DFT results

Formula & Symmetry & Case & Functional & Remark & Calculated energy band gap [eV] & observed \\
\hline
ordered Ga$_{0.125}$Al$_{0.875}$N & P3m1 & -1.5% isotropic strain within the (0001) plane & PBE & - & 3.40 & - \\
L21 LaAg$_{2}$In & - & +0.75% isotropic strain within the (110) plane & LAK & - & 0.00 & - \\
Zr$_{3}$Nb$_{3}$SnSb & R3 & +1.12% [1$\bar{1}$00]/[0001] shear strain & PBEsol & - & 0.00 & - \\
PtPd$_{3}$SiGe$_{3}$ & Pm & -1% isotropic strain within the (001) plane & PBE & - & 0.00 & - \\
K$_{2}$CuSbCl$_{6}$ & Fm$\bar{3}$m & - & HSE03 & - & 1.41 & - \\
TaO$_{2}$F (tantalum dioxyfluoride) & P4/mmm & - & revPBE & - & 1.63 & TaO2F (Pm-3m): optical gap 4.1 eV (powder, diffuse reflectance) \\
Li$_{3}$TaO$_{4}$ (lithium orthotantalate) & Pmn2$_{1}$ & - & rSCAN & - & 6.01 & Li3TaO4 (alloy, Fm-3m): band gap 4.65 eV \\
GaAlNP & P3m1 & biaxially strained by -3% in the (10$\bar{1}$0) plane, cell otherwise fixed & HSE06 & doubtful: the step to a band edge, which was taken from another method's bands, may not hold here & 0.00 & - \\
CsBiRe$_{2}$O$_{8}$ & P$\bar{3}$m1 & - & PBEsol & - & 0.00 & - \\
ordered Mg$_{0.25}$Zn$_{0.5}$Hg$_{0.25}$Se & Pmm2 & - & HSE06@PBE & - & 1.51 & - \\
MnCoNi$_{6}$ & R$\bar{3}$m & - & LDA (VWN) & - & 0.00 & - \\
YGaAlN$_{3}$ & Cm & - & PBE & - & 2.42 & - \\
SnBrI & P3m1 & keeping the PbBrI lattice & HSE06@PBE & - & 2.54 & - \\
ordered Ta$_{0.5}$Nb$_{0.5}$Si & R$\bar{3}$m & under 5 GPa pressure & r2SCAN & - & 0.00 & - \\
TaAs (tantalum arsenide) & I4$_{1}$md & - & HSEsol & doubtful: the step to a band edge, which was taken from another method's bands, may not hold here & 0.00 & - \\
SnSiS2Se2 & - & sheet, +6% biaxial strain in its plane & HSE06@PBE & - & 1.08 & - \\